Computed values

Within DFT-r2SCAN, NdPt$_{2}$H$_{2}$ (P6/mmm, no. 191) is found to have an enthalpy of formation of -0.7 eV per atom.
Within PBEsol rigid separation, the MoC/2.9 nm HfO$_{2}$/0.4 nm SiO$_{2}$ gate stack (cap plane: 1 Al, contact plane: 2 Pt) is found to have a separation work of 3.27 J/m².
Na$_{2}$LiAu$_{3}$ (P6$_{3}$/mmc, no. 194) was studied in DFT-r2SCAN, where its mass density equals 9.28 g/cm³, its energy relative to competing phases equals -34 meV atom⁻¹, its cohesive energy equals 2.78 eV per atom and its DOS at the Fermi level equals 0.25 per eV per atom.
PaPt$_{6}$B$_{2}$ (R-3m, no. 166) was studied in DFT-r2SCAN, where its enthalpy of formation equals -0.6 eV per atom.
1200 °C-grown Si with 10^16/cm³ B doping was studied in VASP (PBEsol), where its log₁₀ of the hole density in cm⁻³ equals 16.25, its log10 of the solubility limit in cm⁻³ equals 20.22 and its thermodynamic supersaturation equals -1.50 eV.
ZrTeSe (40-3) (C2/m, no. 12) was studied in r²SCAN+rVV10 (remark: may be polar), where its γ$_{surf}$ equals 0.3 J/m².
Pb$_{2}$(BF$_{4}$)F$_{3}$ (Cm, no. 8) was studied in HSE06+D3, where its enthalpy of formation equals -2.7 eV per atom.
Within DFT-r2SCAN, Co$_{2}$Al$_{9}$ (P2$_{1}$/c, no. 14) is found to have an enthalpy of formation of -0.3 eV per atom. When it is measured, the formation enthalpy is -330 kJ/mol.
Within r²SCAN+rVV10, Zr$_{7}$Te$_{5}$ (C2/m, no. 12) is found to have an enthalpy of formation of -0.9 eV per atom.
Ge, doped with 10^20 cm⁻³ Ga, grown at 900 °C was studied in VASP (PBEsol), where its log₁₀ of the hole density in cm⁻³ equals 20.00, its log10 of the solubility limit in cm⁻³ equals 20.96 and its thermodynamic supersaturation equals -0.730 eV.
Within DFT-r2SCAN, Ba$_{2}$Sc$_{2}$O$_{5}$ (Ima2, no. 46) is found to have a V/N of 16 A^3/atom.
Within VASP (PBEsol), MoS$_{2}$ with dopant densities of 10^20 cm⁻³ for Nb and 10^19.8 cm⁻³ for Re after growth at 900 °C with anion share 0.75 is found to have a log₁₀ of the hole density in cm⁻³ of 19.55, a log10 of the solubility limit in cm⁻³ of 20.85 and a thermodynamic supersaturation of -0.502 eV.
Within vdW-DF3-opt2, TlBiCl$_{6}$ (C2/m, no. 12) is found to have a V/N of 28 A^3/atom.
MgNiO3 (R-3) was studied in r²SCAN+U, where its mass density equals 4.68 g/cm³.
Within DFT-HSE06, Zr2N2S (P-3m1) is found to have a calculated E$_{g}$ of 1.4 eV. Measurements on Zr2N2S (P63/mmc) find an optical gap of 2.9 eV (film, nanostructure, 99 nm, ellipsometry).
CsK$_{2}$BN$_{2}$ (I4/mmm, no. 139) was studied in the study of doping limits (r²SCAN, against HSE06's band edges), where its p-type doping limit relative to the valence band maximum equals 0.30 eV.
Within DFT-r2SCAN, KNdBe$_{4}$P$_{4}$ (01-12) (P-3m1, no. 164) is found to have a γ$_{surf}$ of 0.4 J/m².
Within VASP (HSE06), 3C-SiC:ClV⁺ with back C and strain (%) = (−2, −1.6, 0) is found to have an axial ZFS parameter of 2755 MHz, a ZFS parameter E of 577 MHz, an isotropic ¹³C hyperfine coupling constant A$_{iso}$ at C1 of 61.2 MHz and a dipolar hf parameter b (¹³C, C1) of 30.6 MHz.
RhZn (Pm-3m) was studied in DFT-r2SCAN, where its net magnetization equals 0.0 μB per atom.